Calculated properties

We ran r2SCAN shifted to the HSE06 gap on Ru2SrRb2O7 (space group I4/mmm, No. 139) and found that its index of refraction at 589 nm for light polarized perpendicular to the c-axis is 3.33 and its refractive index nc at 589 nm is 2.76.
We ran r²SCAN on RbCuPdF5 (space group Pnma) and found that its atomic volume is 15 Å³/atom. Experiment gives RbCuPdF5 (Pnma) a volume of 16.70 Å³/atom (diffraction).
We ran r²SCAN on SnY2Si (space group Amm2, No. 38) and found that its mean ε2 over 800–2500 nm (interband only, no Drude term) is 18.
We ran r²SCAN on Au2Ti5C3 (space group R-3m, No. 166) and found that its density of states at the Fermi level is 0.69 per eV per atom.
We ran r²SCAN on CoFeScB2 (space group I-4m2, No. 119) and found that its interband imaginary permittivity ε″ at 0.5 eV is 53, its interband imaginary permittivity ε″ at 0.75 eV is 40, its interband imaginary permittivity ε″ at 1 eV is 32, its interband imaginary permittivity ε″ at 1.25 eV is 34, its interband imaginary permittivity ε″ at 1.5 eV is 30 and its interband imaginary permittivity ε″ at 2 eV is 22.
When Ba4As2O (space group P21/m) is calculated with r2SCAN+rVV10, the ΔHf is -1.7 eV/atom.
We ran HSE06 on NbBaO2N (space group P4mm, No. 99) and found that its computed band gap Eg is 2.7 eV. Measurements on NbBaO2N (Pm-3m) find a band gap of 2.0 eV (powder, diffuse reflectance).
When InPd6Ba2B (space group R-3m, No. 166) is calculated with r²SCAN, the real part of the dielectric function at 633 nm is 2.2 and the imaginary relative permittivity (2nk) at 633 nm is 21.